DFT results

Formula & Symmetry & Case & Functional & Remark & Result & experiment \\
\hline
RhCoNb$_6$ & #115 & (2+2) SL & DFT-r2SCAN & - & crystal density 8.983 g/cm³; average nearest-neighbor distance 2.618 Å; cell length a 5.105 Å; lattice parameter c 10.21 Å; mean bond length at the Rh site for 12-fold coordination 2.866 Å; mean bond length at the Co site for 12-fold coordination 2.841 Å & - \\
ordered SnBiTe$_{1.5}$Se$_{1.5}$ & #6 & (1+1) SL & rSCAN & doubtful: it includes the strain energy of another functional's geometry & enthalpy of formation -0.29 eV per atom & - \\
Au$_2$Ti & #139 & - & DFT-PBEsol & - & volume per atom 16.6 Å3/atom & volume = 16.74 Å³/atom (diffraction) \\
NiCoWMo & #123 & (2+2) SL & SevenNet-l3i5 (machine-learned potential) & - & enthalpy of formation 0.04 eV per atom & - \\
GaCr$_4$ & #87 & - & DFT (LDA) & - & volume per atom 11.3 Å3/atom & - \\
CoFeMn$_4$Ge$_2$ & #115 & (1+1) SL & MACE-MPA-0 (machine-learned potential) & - & enthalpy of formation -0.13 eV per atom & - \\
cubic strontium titanium trioxide & #221 & - & rigid-ion Morse (force field) & - & volume per atom 12.1 Å3/atom & volume = 11.91 Å³/atom (diffraction) \\
Pd$_2$Zr$_2$Gd & #139 & - & PET-OMat-S (machine-learned potential) & - & volume per atom 23.1 Å3/atom & - \\
V$_2$CrC & #63 & - & SevenNet-0 (machine-learned potential) & doubtful: it relaxed to a cell whose proportions differ from the given one's by over 8% & Voigt–Reuss–Hill shear modulus 59.60 GPa; modulus of elasticity (Hill average) 164.8 GPa; largest normal-mode wavenumber at the simulation cell's Brillouin-zone center 550.4 cm⁻¹; Hill-averaged Poisson ratio 0.383; isotropic aggregate V$_P$ 6.892 km s⁻¹; polycrystalline transverse sound velocity 3.007 km s⁻¹ & - \\
Li2LaYCu4P4 & P-3m1 & 2 + 2 superlattice & PET-MAD-S 1.6 (machine-learned potential) & - & volume per atom 15.6 Å3/atom & - \\
ordered Hg$_{0.5}$Cd$_{0.5}$S$_{0.5}$Se$_{0.5}$ & #160 & - & DFT-r2SCAN & - & volume per atom 27.5 Å3/atom & - \\
Zn$_2$CdSeTe$_2$ & #21 & - & DFT-HSE06 & - & calculated band-gap energy 0.74 eV & - \\
Hf2ZrScNb4 & Cmm2 & 2 + 2 superlattice & DFT-r2SCAN & - & enthalpy of formation 0.11 eV per atom & - \\
Ca$_4$SrBaSeTe$_5$ & #8 & (1+1) SL & DFT-HSE06 & - & mean bond length at the Sr site for 6-fold coordination 3.276 Å; mean bond length at the Ba site for 6-fold coordination 3.361 Å & - \\
ordered Hf$_{0.5}$Zr$_{0.5}$NiGe$_2$ & #99 & - & DFT-HSE06 & - & volume per atom 16.0 Å3/atom & - \\
GaHg$_2$CuSe$_4$ & #121 & - & SevenNet-0 (machine-learned potential) & - & enthalpy of formation -0.34 eV per atom & - \\